Measurements on unstrained LaNi3 (R-3m) find a = 5.086, c = 25.01 Å (diffraction). According to DFT (PBEsol), LaNi₃ (R-3m, no. 166) (uniaxially strained by +1% along [1-100]) has an a of 4.997 Å, a c-axis lattice parameter of 24.58 Å, a density ρ of 8.920 g/cc, an average nearest-neighbour interatomic distance of 2.551 Å, a shortest Ni–X distance (X in the first shell) of 2.433 Å and a longest Ni bond length in the first coordination shell of 2.559 Å.
According to DFT (PBEsol), InAlNSb (R3m) has an a of 3.869 Å, a c-axis lattice parameter of 19.77 Å, a density ρ of 5.394 g/cc and an average nearest-neighbour interatomic distance of 2.155 Å.
At the DFT (PBEsol) level, Ta₂NbW₂C₅ (R-3m, no. 166) (at 10 gigapascals) shows an a of 3.084 Å, a c-axis lattice parameter of 37.84 Å, a density ρ of 14.11 g/cc and an average nearest-neighbour interatomic distance of 2.170 Å.
At the DFT (PBE) level, LaYAl₂O₆ (I-42m, no. 121) shows an a of 5.326 Å, a c-axis lattice parameter of 7.615 Å, a density ρ of 5.809 g/cc, an average nearest-neighbour interatomic distance of 2.015 Å, a shortest O–X distance (X in the first shell) of 1.904 Å and a longest O bond length in the first coordination shell of 1.926 Å.
At the DFT (PBE) level, AgAl (P-6m2) shows an a of 2.961 Å, a c-axis lattice parameter of 4.453 Å, a density ρ of 6.621 g/cc and an average nearest-neighbour interatomic distance of 2.807 Å.
At the PBE+U level, Ba₄CuCrO₆ (Cmcm, no. 63) shows an a of 12.89 Å, a cell length b of 5.836 Å and a c-axis lattice parameter of 11.79 Å.
According to DFT (PBE), Cs₂Ba₃Sr₃ (R3m, no. 160) (uniaxially strained by -2% along [0001]) has an a of 7.248 Å, a c-axis lattice parameter of 34.77 Å, a density ρ of 2.962 g/cc, an average nearest-neighbour interatomic distance of 4.328 Å, a shortest Cs–X distance (X in the first shell) of 4.313 Å and a longest Cs bond length in the first coordination shell of 4.442 Å.
According to DFT (PBE), LaCoAl₂ (Cmmm, no. 65) has an a of 4.269 Å, a cell length b of 18.03 Å, a c-axis lattice parameter of 4.230 Å, a density ρ of 5.136 g/cc, an average nearest-neighbour interatomic distance of 2.653 Å and a shortest Al–X distance (X in the first shell) of 2.458 Å.
According to DFT (PBEsol), InGaAsSb (R3m, no. 160) has an a of 4.314 Å, a c-axis lattice parameter of 21.12 Å, a density ρ of 5.581 g/cc and an average nearest-neighbour interatomic distance of 2.547 Å.
At the DFT (PBE) level, Ca₅Fe₂Cd (I4/mcm, no. 140) shows an a of 7.832 Å and a c-axis lattice parameter of 15.25 Å.
At the DFT (PBE) level, In₂PSb (R3m, no. 160) (at 8 gigapascals) shows an a of 4.247 Å, a c-axis lattice parameter of 21.04 Å, a density ρ of 5.796 g/cc, an average nearest-neighbour interatomic distance of 2.550 Å, a shortest P–X distance (X in the first shell) of 2.482 Å and a longest P bond length in the first coordination shell of 2.547 Å.
At the DFT (PBE) level, MoAl₂ (I4₁/amd, no. 141) (at 4 gigapascals) shows an a of 3.864 Å, a c-axis lattice parameter of 23.85 Å, a density ρ of 5.593 g/cc, an average nearest-neighbour interatomic distance of 2.623 Å, a shortest Al–X distance (X in the first shell) of 2.619 Å and a longest Al bond length in the first coordination shell of 2.860 Å.
According to DFT (PBEsol), ScGaB2N4 (Amm2) (+0.5% uniaxial strain along [010]) has an a of 2.864 Å, a cell length b of 5.677 Å, a c-axis lattice parameter of 8.823 Å, a density ρ of 4.453 g/cc, an average nearest-neighbour interatomic distance of 1.718 Å and a shortest B–X distance (X in the first shell) of 1.589 Å.
At the DFT (PBE) level, ZrTiCr₂Fe₂ (Amm2, no. 38) (biaxial ε_∥ = -3%, (010) plane) shows an a of 7.898 Å, a cell length b of 5.048 Å, a c-axis lattice parameter of 8.043 Å, a density ρ of 7.348 g/cc, an average nearest-neighbour interatomic distance of 2.457 Å and a shortest Cr–X distance (X in the first shell) of 2.287 Å.
At the DFT (PBEsol) level, MgGeSi2N4 (I-4) (at 16 GPa) shows an a of 4.898 Å, a c-axis lattice parameter of 6.815 Å, a density ρ of 4.248 g/cc, an average nearest-neighbour interatomic distance of 1.833 Å, a shortest Mg–X distance (X in the first shell) of 2.113 Å and a longest Mg bond length in the first coordination shell of 2.113 Å.
At the DFT (PBEsol) level, YScGaN₃ (Cm, no. 8) (biaxial ε_∥ = -2%, (001) plane) shows an a of 14.04 Å, a cell length b of 3.145 Å, a c-axis lattice parameter of 6.408 Å, a density ρ of 5.908 g/cc, an average nearest-neighbour interatomic distance of 2.139 Å and a shortest Ga–X distance (X in the first shell) of 2.010 Å.